First-principles data

formula	symmetry	system	expt.	theory	average volume per atom [A^3/atom]
tetragonal HfTiN$_{2}$O	I4mm	-	-	B3PW91	15.6
corundum-type Mg$_{4}$Ta$_{2}$O$_{9}$	-	P-3c1 order with 67% unlike pairs	Mg4Ta2O9 (P-3c1): volume = 10.82 Å³/atom (diffraction)	PBEsol	10.9
cubic RaCaScBiO$_{6}$	F$\bar{4}$3m	-	-	r2SCAN	14.5
rhombohedral Ca$_{2}$Ni$_{6}$GaC	R$\bar{3}$m	-	-	r2SCAN	14.1
trigonal HgMg$_{2}$S$_{2}$Te	P3m1	-0.5% uniaxial strain along [0001]	-	revTPSS	27.1
monoclinic PtPdSi$_{2}$	P2$_{1}$/m	-3% biaxial strain in the (100) plane	-	optB88-vdW	15.1
hexagonal Ta$_{2}$Mn$_{3}$Au	P6$_{3}$/mmc	-	-	HSE06	14.0
BaSb	P63/mmc	-	-	r2SCAN	44.1
orthorhombic CuAg$_{4}$	Immm	-	-	optPBE-vdW	16.9
monoclinic Zr$_{2}$Nb$_{2}$Ge$_{3}$	C2/m	+2.25% biaxial strain in the (001) plane	-	SevenNet-0 (machine-learned potential)	18.8
tetragonal TaRh$_{3}$	I4/mmm	-	TaRh3 (Pm-3m): volume = 14.38 Å³/atom (diffraction)	r2SCAN	14.5
tetragonal CSe$_{2}$ (carbon diselenide)	P4$_{2}$/mnm	at 4 GPa	-	PET-MAD-S 1.6+D3(BJ) (machine-learned potential)	22.8
orthorhombic CuIrNiAl	Pmmm	-	-	r2SCAN	12.3
trigonal CdSrSc$_{4}$O$_{8}$	P$\bar{3}$1m	-	-	HSE06	16.4
tetragonal TaPd$_{7}$	I4/mmm	-	-	SevenNet-0 (machine-learned potential)	15.6
tetragonal Li$_{2}$UO$_{4}$ (lithium uranate)	I4/mmm	-	Li2UO4 (Pnma): volume = 11.73 Å³/atom (diffraction)	HSE06	13.8
triclinic InAl$_{3}$SbAs$_{3}$	P1	-	-	PBEsol	25.6
Li6PO5Br	F-43m	+1.5% biaxial strain in the (001) plane	-	HSE06	11.1
tetragonal Hf$_{3}$V$_{2}$C$_{3}$N$_{2}$	I4/mmm	-	-	PBEsol	10.7
tetragonal Ca$_{4}$Sb$_{2}$S	I$\bar{4}$2d	-	-	SevenNet-0 (machine-learned potential)	28.9
tetragonal Hf$_{2}$MnFeIr$_{2}$Al$_{2}$	P$\bar{4}$m2	-	-	rVV10	15.2
tetragonal Cu$_{2}$ZnVS$_{4}$	I$\bar{4}$	-	-	PBEsol	17.9
tetragonal Ag$_{5}$Zn$_{4}$Al	P4/mmm	-	-	r2SCAN	15.6
Sc2Se2Te	Immm	-	-	r2SCAN	27.0